* LaSb2O4I (P4/mmm): B3LYP+SOC calculated band gap 1.28 eV
* Mg2ScPd3 (P4/mmm), +3% uniaxial strain along [110], other dimensions held: HSE lowest zone-center optical phonon frequency (negative if imaginary) 78.17 1/cm
* InSiS3 (P-31m), -0.5% biaxial strain in the (0001) plane: rVV10 strain energy 0.543 meV/atom, direction-averaged in-plane stress σip (positive for tension) -0.740 GPa
* Ag2SnSTe2 (P3m1): GGA-PBEsol formation energy per atom -0.12 eV per atom
* Hg3Zn2Se2Te3 (Imm2): HSE electron effective mass m* 0.04 m_e
* TaZrCN (Pmm2): HSE calculated band gap 0.00 eV
* Y2N (I41/amd): GGA-PBEsol lowest zone-center optical phonon frequency (negative if imaginary) 133.7 1/cm
* IrRhPt10 (I4/mmm), under biaxial strain of +3% in the (001) plane: GGA-PBEsol (remark: without LO-TO splitting) highest optical phonon frequency at Γ 203 1/cm
* TiPd2 (I4/mmm), +3% uniaxial strain along [100], other dimensions held: EAM (force field) lowest zone-center optical phonon frequency (negative if imaginary) 147.1 1/cm
* Mo2TiS3Se3 (R3), with the lattice vectors of Zr2TiS3Se3: MS-B86bl maximum atom-resolved spin moment 1.744 μB
* Ti4WC4 (I4/m): DFT-LDA calculated band gap 0.00 eV
* CuGaSn (F-43m): GGA-PBEsol average volume per atom 18.7 Å^3/atom
* Ti2Pt3 (C2/m): MACE-MPA-0 (machine-learned potential) bulk modulus 206 GPa
* Al3GaS4Se2 (Cm), with the lattice vectors of Al3InS4Se2: HSE calculated minimum direct energy gap 3.197 eV
* AgInTe2 (silver indium telluride) (I-42d): r²SCAN (remark: without LO-TO splitting) highest optical phonon frequency at Γ 164 1/cm; vs observed: highest zone-centre phonon 168 cm⁻¹ (far-infrared reflectivity)
* Ta5Hg (P4/mmm): TPSS formation energy per atom 0.21 eV per atom
* Zr4CdGa (I422), +2% uniaxial strain along [110]: HSE calculated band gap 0.00 eV
* Mg2Cd2STe3 (Pmm2): rVV10+SOC orientationally averaged effective hole mass (harmonic average) 0.234 m_e, Voigt–Reuss–Hill shear modulus 13.01 GPa, E_Hill 35.13 GPa, Poisson's ratio (Voigt–Reuss–Hill average) 0.350, polycrystalline longitudinal elastic wave velocity vl 3.567 km s⁻¹
* Tm2In (P63/mmc): GGA-PBEsol formation energy per atom -0.42 eV per atom
* L12 PtCo3: rSCAN total magnetic moment per atom 1.57 μ_B/atom
* Ta4Pd (Fmmm): PET-OMAD-S (machine-learned potential) lowest zone-center optical phonon frequency (negative if imaginary) 41.84 1/cm
* Pt5InAl4 (P4/mmm): r²SCAN average volume per atom 15.1 Å^3/atom
* Pt4Au (C2/m): EAM (force field) average volume per atom 15.5 Å^3/atom
* ScRhNi2 (P4/mmm), on the lattice of ScRhPt2: GGA-PBEsol density of states within about 0.2 eV of the Fermi energy 1.191 states/eV per atom, average vF 2.504 10⁵ m/s, spin polarization near EF -30.81 %, maximum atom-resolved spin moment 0.410 μB